Simulation summary

With r2SCAN meta-GGA, we obtain for monoclinic ZnAlSbTe [Cm] a computed smallest direct gap of 1.79 eV. With r2SCAN meta-GGA, we obtain for tetragonal LaPaPd2Si6 [P4mm] (remark: the magnetic order is undecided) a largest atomic magnetic moment of 0.91 μ_B, a saturation magnetization of 0.00 T, an unsigned degree of spin polarisation at E_F of 0.0 % and a lowest energy among non-FM spin configurations, referenced to FM of -2 meV per magnetic atom. Calculations on monoclinic Cd2As3I [C2/c] with r2SCAN, of the electrons alone, at long wavelengths yield a Δn of 0.132 and a refraction index of 3.187. Calculations on MoRu2B5 [P-6m2] with r2SCAN meta-GGA yield a ρ of 7.78 g cm⁻³, a signed distance to the hull of all other phases (positive above) of 62 meV per atom, a cohesion energy of 6.48 eV atom⁻¹ and a DOS at E_F of 0.30 per eV per atom. Calculations on HfSn2 [P6222] with linear response in PBEsol yield a λ_e-ph of 0.33. With at 1064 nm, r2SCAN carried to HSE06's gap by Miller's rule, we obtain for Rb2KMoO3F3 [R3] (wavelength: 1064) an effective NLO coefficient at 1064 nm for optimised phase-matching angles of 0.32 pm/V, a NLO FOM d²/n³ (phase-matched, 1064 nm) of 0.028 pm²/V², a Kurtz–Perry effective NLO coefficient d_KP at a fundamental wavelength of 1064 nm of 0.86 pm/V and a largest second-harmonic d coefficient for all-parallel polarisations at a fundamental wavelength of 1064 nm of 1.49 pm/V. Calculations on ErVO4 [I41/amd] with r2SCAN meta-GGA yield a ρ of 6.04 g cm⁻³ and a signed distance to the hull of all other phases (positive above) of -160 meV per atom. Calculations on Na4Nb3SbO12 [R-3] with r2SCAN meta-GGA (remark: without LO-TO splitting) yield a highest optical phonon frequency at Γ of 910 cm⁻¹. Calculations on tetragonal CuCl [I-4] with r2SCAN+rVV10 yield an atomic volume of 19.6 Å^3/atom. Experimentally, CuCl (P63mc) has a volume of 21.25 Å³/atom (diffraction). With r2SCAN meta-GGA, we obtain for orthorhombic SrZnO2 [Cmcm] a formation energy per atom of -2.15 eV atom⁻¹. Calculations on monoclinic TaI2ClF6 [C2/c] with r2SCAN meta-GGA yield a ρ of 4.12 g cm⁻³, a signed distance to the hull of all other phases (positive above) of 75 meV per atom and a cohesion energy of 3.93 eV atom⁻¹. Calculations on orthorhombic K5BN2Cl2 [Immm] with r2SCAN meta-GGA yield an atomic volume of 25.0 Å^3/atom. With r2SCAN+rVV10, we obtain for tetragonal Cs2AsCl5 [I4mm] a maximum electromechanical coupling coefficient k_t² of 0.3 %, a highest longitudinal piezoelectric charge constant of 3.5 pC/N, a maximum longitudinal piezoelectric stress coefficient of 0.07 C/m², a largest thin-film transverse piezoelectric coefficient e31,f of 0.08 C/m², a maximum longitudinal piezoelectric voltage coefficient of 63.0 mV m/N and a maximum energy harvesting figure of merit e31,f²/ε of 0.1 GPa. Calculations on trigonal CaTe3 [P-3m1] with r2SCAN+rVV10 yield a formation energy per atom of -0.85 eV atom⁻¹. Calculations on orthorhombic ScCoB4 [Pbam] with a learned potential, at 300 K with vibrations, on a structure that the potential relaxed and DFT didn't yield a V(300 K) from an ML potential including phonons of 8.66 Å^3/atom. Calculations on cubic Ca3CCl [Pm-3m] with r2SCAN meta-GGA yield a ρ of 2.14 g cm⁻³ and a DOS at E_F of 0.48 per eV per atom.